| Compound | Space group | System | Theory | Remark | Result | measured |
|---|---|---|---|---|---|---|
| B1 N1 | P-6m2, No. 187 | at 4.5 GPa | GFN1-xTB (tight binding) | - | volume 7.9 Å³ per atom | B1 N1 (F-43m) at ambient pressure: volume = 5.91 Å³/atom (diffraction) |
| Sc3 Se1 Te2 | P-3m1, No. 164 | -4.5% uniaxial strain along [0001] | sX-LDA | - | theoretical band gap 0.00 eV | - |
| CsRbTe | P4/nmm | -3% biaxial strain in the (001) plane | PBEsol+D3(BJ)-ATM | - | static dielectric constant 5.6 | - |
| S4 Se6 Sn4 Ti1 | P3m1, No. 156 | +2.25% biaxial strain in the (0001) plane | HISS | - | theoretical band gap 1.34 eV | - |
| As1 La2 Nb1 O8 | I-4m2, No. 119 | - | GW (G0W0@HSE06) | - | theoretical band gap 7.05 eV | - |
| ZnCN2 | C2/m | - | r2SCAN | - | highest zone-centre vibration of the computed cell 2072 cm⁻¹ | - |
| Br1 Cl4 I1 Rb2 Se1 | I4mm, No. 107 | +1.2% biaxial strain in the (110) plane | r2SCANh | - | theoretical smallest direct gap 2.888 eV | - |
| aluminum tin selenide Al2SnSe | I-42d, No. 122 | +3% biaxial strain in the (110) plane | rVV10 | - | theoretical band gap 0.45 eV | - |
| YPdGa2 | R-3m | - | PBEsol | - | elastic constant C13 60.26 GPa; elastic constant C33 109.5 GPa; elastic constant C44 51.83 GPa; Drude plasma energy (mean over directions) 4.797 eV; Drude plasma energy (in the basal plane) 5.426 eV; Drude plasma energy (along c) 3.186 eV | - |
| calcium ruthenium rhodium arsenide CaRuRhAs2 | I-4m2, No. 119 | - | vdW-DF2 | doubtful: it relaxed to a cell whose proportions differ from the given one's by over 8% | volume 20.8 Å³ per atom | - |
| titanium tin selenide TiSnSe4 | C2/m, No. 12 | +1.2% biaxial strain in the (100) plane | OFR2 | - | density of states within about 0.2 eV of the Fermi level 0.355 states/eV per atom | - |
| B1 C1 Sc4 | P2/m, No. 10 | - | HISS | - | theoretical band gap 0.00 eV | - |
| vanadium boride VB | I41/amd, No. 141 | - | PBEsol | - | resistivity from phonons at 300 K (in the basal plane) 12.54 μΩ cm; resistivity from phonons at 300 K (along c) 11.78 μΩ cm; electron-phonon coupling constant λ 0.205; electrons' mean free path at 300 K 11.74 nm | VB (Cmcm): resistivity = 35 μΩ cm (approximate) |
| BaSr2TiSn2O9 | P3m1 | - | rigid-ion Morse (force field) | - | shear modulus (Hill average) 90.95 GPa; Young's modulus (Hill average) 229.0 GPa; highest zone-centre vibration of the computed cell 829.2 cm⁻¹; Poisson's ratio (Hill average) 0.259; longitudinal speed of sound in a polycrystal 6.700 km/s; transverse speed of sound in a polycrystal 3.822 km/s | - |
| silver bismuth selenide Ag3BiSe4 | C2/m, No. 12 | - | WC | - | density of states within about 0.2 eV of the Fermi level 0.383 states/eV per atom | - |
| K4 Pb1 Se2 Sn1 Te2 | Pm, No. 6 | - | r2SCAN | - | lowest optical phonon at the zone centre (negative if imaginary) 36.09 cm⁻¹; mean electronic relative permittivity 5.295; long-wavelength refractive index (mean over directions) 2.301 | - |
| Ag2Al5 | C2/m | - | rVV10 | - | density of states within about 0.2 eV of the Fermi level 0.332 states/eV per atom | - |
| P2 Si1 Sn1 | Cm, No. 8 | - | r2SCAN+D3(BJ) | - | formation energy -0.04 eV per atom | - |
| N1 O2 Sc1 Zn2 | Cmc21, No. 36 | - | r2SCAN | - | theoretical smallest direct gap 2.646 eV | - |
| scandium aluminum silicide ScAlSi | Cmcm, No. 63 | - | r2SCAN | - | density of states within about 0.2 eV of the Fermi level 0.291 states/eV per atom; Drude plasma energy (mean over directions) 4.189 eV; resistivity times mean free path, ρλ (mean over directions) 18.33 10⁻¹⁶ Ω m² | - |
| Ag2 Be1 Ge1 S4 | I-42m, No. 121 | - | LDA | - | bulk modulus 82 GPa | - |
| indium gallium arsenide In4GaAs5 | Imm2, No. 44 | - | r2SCAN+SOC | doubtful: it includes the strain energy of another functional's geometry | formation energy -0.40 eV per atom | - |
| Fe2Co3Sn intermetallic | P-3m1, No. 164 | - | rSCAN | - | magnetic moment 1.83 μB per atom | - |
| Cd3Hg2SSe4 | R3m | - | r2SCAN | doubtful: the gap is so narrow that the bands may be crossed or inverted | theoretical band gap 0.11 eV | - |
| hafnium titanium telluride HfTiTe4 | P2/m, No. 10 | at 6 GPa | HSE06+D3(BJ) | - | density of states within about 0.2 eV of the Fermi level 0.238 states/eV per atom | - |
| CoCu4Sn | F-43m | - | PBEsol | not the ground state; doubtful | largest spin moment on one atom 1.370 μB | - |
| As1 La6 P3 Se2 | C2, No. 5 | +2.4% biaxial strain in the (100) plane | LDA | - | density of states within about 0.4 eV of the Fermi level 0.309 states/eV per atom; energy relative to the unstrained cell 11.86 meV/atom; mean in-plane stress, positive in tension 2.878 GPa | - |
| S2 Se2 Sn1 W1 | P-6m2, No. 187 | - | rVV10 | - | lowest optical phonon at the zone centre (negative if imaginary) 10.05 cm⁻¹ | - |
| Ti2SSeTe2 | P3m1 | - | rVV10 | without LO-TO splitting | highest zone-center phonon 326 cm⁻¹ | - |
| cubic GaN | - | +2% biaxial strain in the (110) plane | RS-DDH | - | theoretical smallest direct gap 2.669 eV | unstrained GaN (zincblende, F-43m): band gap = 3.3 eV (0 K, direct) |
| Ge2 Hf1 O8 Zr1 | I-4m2, No. 119 | +3% biaxial strain in the (100) plane | HSE06 | - | theoretical smallest direct gap 5.848 eV | - |
| As2 Ba2 Mn1 O2 Zn2 | I4/mmm, No. 139 | - | PBEsol+SOC | - | magnetic moment 0.53 μB per atom | - |